PBEsol run on SrZn2Si2N (space group Fmmm, No. 69) finished: mean atomic volume = 17 Å³ per atom
SevenNet-0 (machine-learned potential) run on ordered ZnSe0.25Te0.75 (space group R-3m, No. 166) finished: mean atomic volume = 23 Å³ per atom
PET-OMAD-S (machine-learned potential) run on NbW7 (space group P4/mmm, No. 123) finished: mean atomic volume = 16 Å³ per atom
PBEsol run on TaHfMoRh (space group P4mm, No. 99) finished: mean atomic volume = 17 Å³ per atom
BEEF-vdW run on AgAlSnS4 (space group I-4, No. 82) finished: mean atomic volume = 25 Å³ per atom
PBEsol run on CuInGeS4 (space group I-4, No. 82) finished: mean atomic volume = 22 Å³ per atom
HSE06+D3 run on zirconium tetrachloride (ZrCl4) (space group I-42m, No. 121) finished: mean atomic volume = 35 Å³ per atom [lab value: ZrCl4 (P2/c): volume = 27.82 Å³/atom (diffraction)]
r2SCAN run on Mg2C3 (space group C2/m), +2.4% uniaxial strain along [001] finished: mean atomic volume = 11 Å³ per atom
rVV10 run on Sc2O2ClBr (space group Pmm2) finished: mean atomic volume = 20 Å³ per atom
HSE03 run on PdNi2AgSn2 (space group Cmmm) finished: mean atomic volume = 18 Å³ per atom
PBEsol run on TiSiC2 (space group P-4m2) finished: mean atomic volume = 12 Å³ per atom
r2SCAN run on Fr4ZnAs2 (space group R-3m, No. 166) finished: mean atomic volume = 48 Å³ per atom
optB88-vdW run on CaPtMnSi2 (space group I-4m2) finished: mean atomic volume = 17 Å³ per atom
r2SCAN run on Ga6P3NSb2 (space group Cm, No. 8) finished: mean atomic volume = 21 Å³ per atom
B3LYP+SOC run on Ba3Al2MoO9 (space group P-3m1, No. 164), at 6 GPa finished: mean atomic volume = 12 Å³ per atom
r2SCAN+D3(BJ) run on ordered AlTe0.25Se0.25S0.5 (space group R3m, No. 160), at 1 GPa finished: mean atomic volume = 24 Å³ per atom
AM05 run on WAlO4 (space group P21/c, No. 14) finished: mean atomic volume = 10 Å³ per atom [lab value: WAlO4 (C2/m): volume = 9.78 Å³/atom (diffraction)]
TPSS run on PdNiCuAl (space group I-4m2, No. 119) finished: mean atomic volume = 13 Å³ per atom
TM run on LaRu2GeP (space group I4mm) finished: mean atomic volume = 17 Å³ per atom
GFN1-xTB (tight binding) run on Si5CGe4 (space group R3m, No. 160), under uniaxial strain of -1% in the [0001] direction finished: mean atomic volume = 20 Å³ per atom
optB88-vdW run on SnPtO4 (space group Cmmm) finished: mean atomic volume = 12 Å³ per atom
r2SCAN+SOC run on ZrMoN (space group P4/nmm, No. 129) finished: mean atomic volume = 13 Å³ per atom
r2SCAN run on CdPb2SSe2 (space group Cmc21, No. 36) finished: mean atomic volume = 28 Å³ per atom
PBEsol run on TaW2VP4 (space group C2, No. 5) finished: mean atomic volume = 14 Å³ per atom
r2SCAN run on GeSi2 (space group I-4m2, No. 119), (001) plane strained biaxially by -1% finished: mean atomic volume = 21 Å³ per atom
r2SCAN run on SnGe2Se6 (space group C2/c, No. 15) finished: mean atomic volume = 29 Å³ per atom
LDA run on NaNbO2 (space group P63/mmc) finished: mean atomic volume = 11 Å³ per atom [lab value: volume = 11.01 Å³/atom (diffraction)]
PBEsol run on ordered Sc0.5Al0.5N (space group P4/nmm, No. 129) finished: mean atomic volume = 10 Å³ per atom
HSE12s run on ordered Mg0.25Zn0.75ZrRh (space group I4mm, No. 107), under uniaxial strain of -0.8% in the [001] direction finished: mean atomic volume = 17 Å³ per atom
r2SCAN-L run on CsScSe2 (space group R-3m) finished: mean atomic volume = 29 Å³ per atom
r2SCAN+rVV10 run on ZrV2S4Se2 (space group P-3m1, No. 164), (0001) plane strained biaxially by -0.75% finished: mean atomic volume = 20 Å³ per atom
r2SCAN run on Li2SrCaBi2 (space group P-3m1) finished: mean atomic volume = 28 Å³ per atom